Computed values

Task: estimate the PBE+D3 result for zinc-blende BP (F-43m) (at 5 GPa).
Answer: calculated smallest direct gap 3.459 eV
Measurements on BP (F-43m) find a smallest direct gap of 4.25 eV (film, photo- and electroreflectance).

Task: estimate the DFT (PBEsol) result for wurtzite zinc monosulfide (P63mc, no. 186) (+1% uniaxial strain along [0001]) (remark: without LO-TO splitting).
Answer: top optical phonon 334 cm⁻¹
As measured, unstrained ZnS (F-43m) has a highest zone-centre phonon of 277.5 cm⁻¹ (16 K, Raman scattering).

Task: estimate the DFT-LDA result for sodium antimony hexafluoride (Fm-3m, no. 225) (+1.5% uniaxial strain along [111]).
Answer: mean electron mass 0.83 electron masses

Task: estimate the DFT (PBE) result for AlB2-type niobium diboride (P6/mmm, no. 191).
Answer: density of states within about 0.2 eV of the Fermi level 0.345 states/eV per atom, mean Fermi velocity 8.118 10⁵ m/s, Drude plasma energy (mean over directions) 8.395 eV, Drude plasma energy (in the basal plane) 8.292 eV, Drude plasma energy (along c) 8.599 eV and resistivity times mean free path, ρλ (mean over directions) 6.062 10⁻¹⁶ Ω m²

Task: estimate the DFT (PBEsol) result for B19 IrMo.
Answer: resistivity at 300 K 10.1 μΩ cm

Q: What does DFT (PBEsol) give for Au2PdSn (P-6m2)?
A: The volume is 20.2 Å³ per atom.

Task: estimate the DFT (PBEsol) result for C54-titanium disilicide (+1.5% uniaxial strain along [010]).
Answer: lattice constant a 4.753 Å, lattice constant b 8.300 Å, lattice constant c 8.498 Å, density 4.123 g/cm³, mean distance to the nearest neighbour 2.524 Å and shortest distance from Si to its first shell of neighbours 2.517 Å
When TiSi2 (Fddd) is measured, a = 4.8, b = 8.268, c = 8.552 Å (diffraction, on the paper's own axes). When unstrained TiSi2 (orthorhombic, Fddd) is measured, the density is 4 g/cm³.

Q: What does DFT-LDA give for L21 GaPd2Hf?
A: The energy of formation is -0.78 eV per atom.

Q: What does vdW-DF-cx give for Zn2TeSe (P-4m2)?
A: The volume is 26.2 Å³ per atom.

Q: What does r2SCAN meta-GGA give for ordered Ga0.5Al0.5P (P-4m2, no. 115) (+2% biaxial strain in the (001) plane)?
A: The volume is 20.8 Å³ per atom.

Q: What does PET-OMAD-S (machine-learned potential) give for CsCl-type RuHf?
A: The volume is 16.5 Å³ per atom.
Experimentally, RuHf (Pm-3m) has a volume of 16.77 Å³/atom (diffraction).

Q: What does EAM (force field) give for Mo3Ti (P2/m, no. 10)?
A: The bulk modulus is 205 GPa.

Q: What does PBE+D3(BJ) give for AlBaSi (P-6m2, no. 187) (on the lattice of BaAlGe)?
A: The elastic Debye temperature is 337.8 K.

Task: estimate the rigid-ion Morse (force field) result for ordered Zr0.5Ti0.5O2 (I-4m2, no. 119) (remark: doubtful: the cell and its end members may not have kept one structure).
Answer: energy of mixing from TiO2 and ZrO2 in the I41/amd structure 34.66 meV/atom

Q: What does PET-OMAD-S (machine-learned potential) give for GaAgPtRu (F-43m, no. 216) (on the lattice of RuPtAgAl) (remark: without LO-TO splitting)?
A: The top optical phonon is 220 cm⁻¹.

Q: What does SevenNet-0 (machine-learned potential) give for GaIn2PAs2 (I-4m2, no. 119) (remark: without LO-TO splitting)?
A: The top optical phonon is 299 cm⁻¹.